| crystal | symmetry | system | observed | functional | calculated energy gap [eV] |
|---|---|---|---|---|---|
| Y3C2I | P-3m1, No. 164 | (11-20) surface plane, 5.6 Å thick layer | - | HSEsol | 0.28 |
| 3C-germanium carbide | - | - | - | PBEsol0 | 3.22 |
| 4H-germanium | - | (0001) surface plane, 6.7-Å-thick slab passivated with hydrogen | - | DFT-HSE06 | 1.29 |
| thorium disilicide | I41/amd, No. 141 | (110) surface plane, 4.3 Å thick layer | bulk ThSi2 (I41/amd): band gap 0 eV (a metal, no gap) | DFT-PBEsol | 0.00 |
| ordered In1.5Al0.5O3 | R3, No. 146 | - | - | r2SCANh | 2.98 |
| TiBa3O5 | I4/mcm, No. 140 | - | - | DFT-PBE | 2.78 |
| niobium diselenide | P63/mmc, No. 194 | 2D sheet, thickness of 2 layers | bulk NbSe2 (2H, P63/mmc): band gap 0 eV (a metal, no gap) | vdW-DF-cx | 0.00 |
| ordered Sb2Se1.5Te1.5 | Pm, No. 6 | 2D sheet, thickness of 2 layers | bulk Sb2Se1.5Te1.5 (alloy): optical gap 0.09 eV (optical properties) | r2SCAN+D3(BJ) | 0.60 |
| ordered Ga0.5Al0.5Bi | P3m1, No. 156 | (11-20) surface plane, 4.5 Å thick layer | - | PBE+D3 | 1.15 |
| ordered Sn0.75Ge0.25Se2 | P-3m1, No. 164 | 2D sheet, thickness of 2 layers | - | HSE03 | 0.73 |
| NbTaLi2O6 | R3, No. 146 | - | - | GW (G0W0 from PBE) | 5.94 |
| SiO2 | Cc | (010) surface, 4.4 Å film | bulk SiO2 (phase not stated): band gap 9.0 eV (300 K) | HSE06@PBE | 7.32 |
| AlIn3Sc2N6 | - | (010) thin film, thickness ≈ 10 Å, indices referred to the ordered cell | - | HSE03 | 1.06 |
| Al2GaSb2As | Imm2, No. 44 | (100) surface plane, 10.7 Å thick layer | - | HSE06@PBE | 1.30 |
| GeTiO3 | R-3, No. 148 | 2D sheet, 1L nanosheet | - | rev-vdW-DF2 | 1.85 |
| monoclinic ZrO2 | P21/c | - | band gap 5.5 eV | HSE06@PBE | 5.58 |
| Al2CuIr | Cmme, No. 67 | (110) surface plane, 8.7 Å thick layer | - | DFT-PBE | 0.00 |
| NbVO5 | Cm | (010) surface, 7.4 Å film | - | PBE0+D3(BJ)-ATM | 4.23 |
| NbWMoSi6 | Fmm2 | (100) surface, 6.8 Å film | - | DFT-PBEsol | 0.00 |
| La2RbCsSi8 | C2, No. 5 | - | - | DFT-PBEsol | 0.00 |
| ordered Si0.5Ge0.5 | P3m1, No. 156 | (11-20) surface plane, 7.9-Å-thick slab passivated with hydrogen | Si0.5Ge0.5 (alloy, amorphous): optical gap 1.45 eV (film, hydrogenated a-Si,Ge:H, about 50 at.% Ge, glow discharge, Tauc plot) | HSE06@PBE | 1.82 |
| ordered CdSe0.2Te0.8 | R3m, No. 160 | (11-20) surface plane, 9.1 Å thick layer | bulk CdSe0.2Te0.8 (alloy, F-43m): band gap 1.43 eV (photoluminescence) | DFT-PBEsol | 1.36 |
| aluminum arsenide | - | (110) thin film, thickness of about 12 Å, with substitution of the outermost As by Sb | - | rSCAN | 0.72 |
| δ-Ni3Ta | - | (100) surface plane, 8.5 Å thick layer | - | optB88-vdW | 0.00 |